Within r2SCAN, Y₂SiP₄O₁₅ in No. 18 is found to have a cell volume per atom of 14.2 Å^3/atom.

Na2B2S7 in C2/c was studied in r2SCAN, where its cell volume per atom equals 20.1 Å^3/atom.

RuMnCr in No. 74 was studied in r2SCAN, where its cell volume per atom equals 12.2 Å^3/atom.

Cu₉LaSi₄ in No. 140 was studied in r2SCAN, where its cell volume per atom equals 13.4 Å^3/atom.

SbI₂F₆ in No. 2 was studied in r2SCAN+rVV10, where its cell volume per atom equals 19.3 Å^3/atom.

Within r2SCAN, Sr3Ga2Sn4 in C2/m is found to have a cell volume per atom of 29.6 Å^3/atom.

Cu₂Pd₅Sc in No. 55 was studied in r2SCAN, where its cell volume per atom equals 14.6 Å^3/atom.

Within r2SCAN, GaRbP₄O₁₂ in No. 12 is found to have a cell volume per atom of 14.8 Å^3/atom.

Within r2SCAN, Zn₂AgCu₃ in No. 12 is found to have a cell volume per atom of 13.2 Å^3/atom.

Within r2SCAN+rVV10, Sc₂Cs₂TeSe₃ in No. 156 is found to have a cell volume per atom of 30.2 Å^3/atom.

Within r2SCAN+rVV10, Tl₆Hg₂Te₃ in No. 2 is found to have a cell volume per atom of 32.6 Å^3/atom.

Within r2SCAN, Ta₃Sb in No. 123 is found to have a cell volume per atom of 18.7 Å^3/atom. Measurements on Ta3Sb (Pm-3n) find a volume of 18.24 Å³/atom (diffraction).

Mo₅V₄Hf in No. 123 was studied in r2SCAN, where its cell volume per atom equals 15.1 Å^3/atom.

Within r2SCAN+rVV10, C13H15FN2O3 in P-1 is found to have a cell volume per atom of 8.7 Å^3/atom.

Mo₆Ta in No. 148 was studied in r2SCAN, where its cell volume per atom equals 15.9 Å^3/atom.

Within r2SCAN, GaCo₅Sc₆ in No. 71 is found to have a cell volume per atom of 16.3 Å^3/atom.

C8H16HgN6S2 in C2/c was studied in r2SCAN+rVV10, where its cell volume per atom equals 11.0 Å^3/atom.

wurtzite MnSe was studied in r2SCAN, where its cell volume per atom equals 25.0 Å^3/atom. When MnSe (P63mc) is measured, the volume is 24.70 Å³/atom (diffraction).

Cr₂Sc₅C₇ in No. 65 was studied in r2SCAN, where its cell volume per atom equals 11.7 Å^3/atom.

Within r2SCAN, RhLaPN in No. 129 is found to have a cell volume per atom of 15.8 Å^3/atom.

Within r2SCAN, Y₂LaS₃ in No. 164 is found to have a cell volume per atom of 22.5 Å^3/atom.

Within r2SCAN, RuMg₄La in No. 51 is found to have a cell volume per atom of 23.4 Å^3/atom.

Within r2SCAN, Zn₂Au₂Mg₃ in No. 65 is found to have a cell volume per atom of 17.1 Å^3/atom.

Within r2SCAN, HgSrCsF₆ in No. 74 is found to have a cell volume per atom of 19.5 Å^3/atom.

ScMn₂Tl₃Te₆ in No. 12 was studied in r2SCAN+rVV10, where its cell volume per atom equals 29.3 Å^3/atom.

Within r2SCAN, Al₂ZnCu₄Ti in No. 123 is found to have a cell volume per atom of 13.2 Å^3/atom.

Within r2SCAN+U, MnInMoF6 in P-31c is found to have a cell volume per atom of 17.7 Å^3/atom.

Within r2SCAN, AlTa₄P in No. 124 is found to have a cell volume per atom of 16.2 Å^3/atom.

GaNi₂Ca in No. 166 was studied in r2SCAN, where its cell volume per atom equals 15.4 Å^3/atom.

Within r2SCAN, NiNb₂As in No. 11 is found to have a cell volume per atom of 15.4 Å^3/atom.

NiNbCsSe₃ in No. 11 was studied in r2SCAN+rVV10, where its cell volume per atom equals 24.9 Å^3/atom.

Within r2SCAN, YCo4Al8 in I4/mmm is found to have a cell volume per atom of 14.1 Å^3/atom.